Simulation summary

Calculations on In2GaP3 (I-4m2) with GGA-PBE yield a formation energy of -0.27 eV per atom. With PET-MAD-S 1.6 (machine-learned potential), we obtain for orthorhombic Li2GeO3 (Cmc21) (-2.4% biaxial strain in the (001) plane) an E_strained − E_unstrained of 6.140 meV/atom and an average in-plane stress (σ_xx + σ_yy)/2 (tensile > 0) of -4.069 GPa. With MACE-MPA-0 (machine-learned potential), we obtain for cubic Cu4Ti3Al (Im-3m) a K_0 of 115 GPa. With MACE-MPA-0 (machine-learned potential), we obtain for tetragonal Ru3RhAl4 (P4/mmm) (P4/mmm order with 50% unlike pairs) an energy relative to the ordered Im-3m structure of 4.170 meV/atom. Experiment gives HgSe (F-43m) a volume of 28.15 Å³/atom (diffraction). Calculations on zinc blende HgSe with PET-MAD-S 1.6 (machine-learned potential) yield a volume of 29.8 A^3/atom. With r²SCAN+rVV10, we obtain for tetragonal Sc2V2PtCu (P4/mmm) (remark: doubtful: it includes the strain energy of another functional's geometry) a formation energy of -0.13 eV per atom. Calculations on MoPO5 (P4/n) with GGA-PBE yield a magnetic moment of 0.14 μB/atom. Calculations on Fe6Co (C2/m) with MEAM (force field) yield a lowest optical-branch frequency at the BZ center (negative for an imaginary mode) of 93.73 cm⁻¹. With PET-OMAD-S (machine-learned potential), we obtain for orthorhombic ordered Si0.5Ge0.125Sn0.375 (Cmm2) (+1.6% biaxial strain in the (001) plane) an E_strained − E_unstrained of 3.546 meV/atom and an average in-plane stress (σ_xx + σ_yy)/2 (tensile > 0) of 1.352 GPa. Calculations on TiVGe4 (F222) (+3% uniaxial strain along [010]) with GGA-PBEsol yield a volume of 15.2 A^3/atom. In experiments on Bi (trigonal, R-3m), the density is 9.75 g/cm³ (298 K). Calculations on Bi (Fm-3m) with GGA-PBEsol yield a mass density of 11.48 g/cm³, a nearest-neighbor distance averaged over all atoms of 3.496 angstrom, a length of lattice vector a of 4.945 angstrom and an average of the 12 shortest interatomic distances from the Bi site of 3.496 angstrom. Experimentally, TiNiSi (Pnma) has a volume of 13.19 Å³/atom (diffraction). Calculations on cubic TiNiSi (F-43m) with PET-OMat-S (machine-learned potential) yield a volume of 14.5 A^3/atom. Experiment gives CaS (Fm-3m) a volume of 23.03 Å³/atom (diffraction). Calculations on hexagonal CaS (P63/mmc) with GGA-PBE yield a volume of 28.3 A^3/atom. Calculations on tetragonal GeSc2Se2Te2 (I-4m2) with GGA-PBE yield a volume of 26.4 A^3/atom. Calculations on orthorhombic Zr3VTi4Si8 (Pmm2) with GGA-PBEsol (remark: doubtful: it includes the strain energy of another functional's geometry) yield a formation energy of -0.55 eV per atom. Calculations on tetragonal HfSe2 (P42/nmc) (at 2 GPa) with GGA-PBE yield a relative change in volume ΔV/V_0 of -2.388 %. Calculations on orthorhombic LaBi2 (Cmmm) with PBE+D3(BJ) (remark: without LO-TO splitting) yield a maximum zone-center phonon frequency (no LO-TO splitting) of 126 cm⁻¹. With HSE06@PBE, we obtain for orthorhombic ordered Al0.75In0.25P (Amm2) a calculated band-gap energy of 2.10 eV. With PET-OMat-S (machine-learned potential), we obtain for monoclinic W2CoNiSi8 (P2/m) (remark: without LO-TO splitting) a maximum zone-center phonon frequency (no LO-TO splitting) of 440 cm⁻¹. With GGA-PBE, we obtain for L10 PtZn (-1% biaxial strain in the (001) plane) an electronic DOS in a window of about ±0.2 eV centered on the Fermi energy of 0.237 states/eV per atom, a mean Fermi speed of 10.92 10⁵ m/s, an E_strained − E_unstrained of 1.181 meV/atom and an average in-plane stress (σ_xx + σ_yy)/2 (tensile > 0) of -1.715 GPa. Calculations on orthorhombic Hf3GeO8 (Amm2) with GGA-PBEsol yield a calculated direct gap E_g,dir of 2.534 eV. Calculations on Cd3ZnSe4 (Pm) with GGA-PBEsol yield an aggregate shear-wave velocity V_S of 1.751 km s⁻¹ and a Θ_D (elastic) of 196.4 K. Calculations on orthorhombic W2SO9 (Cmmm) (at 1.5 GPa) with GGA-PBE yield a largest O–ligand distance in the first coordination shell of 1.915 angstrom and a relative change in volume ΔV/V_0 of -0.835 %. In the lab, IrSi (Pnma) shows a volume of 13.99 Å³/atom (diffraction). Calculations on MnP-type IrSi (Pnma) with DFT-LDA yield a volume of 13.8 A^3/atom. Calculations on trigonal TaNbMo2P4 (P3m1) with SevenNet-l3i5 (machine-learned potential) yield a volume of 15.4 A^3/atom. When Sr2ZnMoO6 (I4/m) is measured, the volume is 12.46 Å³/atom (diffraction). With GGA-PBE, we obtain for Sr2ZnMoO6 (Fm-3m) a volume of 12.9 A^3/atom. With GGA-PBEsol, we obtain for Ta2O5 (Pmm2) (-0.5% uniaxial strain along [100]) a directionally averaged hole effective mass (harmonic mean) of 1.833 m0. Experimentally, GaAl2N3 (alloy, P63mc) has a band gap of 4.87 eV (film, optical transmittance and reflectance). Calculations on trigonal GaAl2N3 (P3m1) (-2% biaxial strain in the (0001) plane) with PBE0@PBE yield a calculated direct gap E_g,dir of 4.814 eV. In the lab, Al2SiO5 (sillimanite, Pnma) shows a formation enthalpy of -2585.8 kJ/mol (298.15 K). Calculations on orthorhombic Al2SiO5 (Cmcm) with DFT-LDA (remark: doubtful: it includes the strain energy of another functional's geometry) yield a formation energy of -3.26 eV per atom. With GGA-PBEsol, we obtain for CaMg9Co2 (P6/mmm) (+1.6% uniaxial strain along [1-100], other dimensions held) a nearest-neighbor distance averaged over all atoms of 2.727 angstrom, a shortest Mg–neighbor distance in the first coordination shell of 2.553 angstrom and a largest Mg–ligand distance in the first coordination shell of 3.312 angstrom. Calculations on Zn2SSe (Cm) with MS2 (remark: doubtful: it includes the strain energy of another functional's geometry) yield a formation energy of -0.72 eV per atom. Calculations on orthorhombic Cu5NiSn2 (Pmm2) (-1.2% uniaxial strain along [001]) with r²SCAN yield a volume of 13.7 A^3/atom.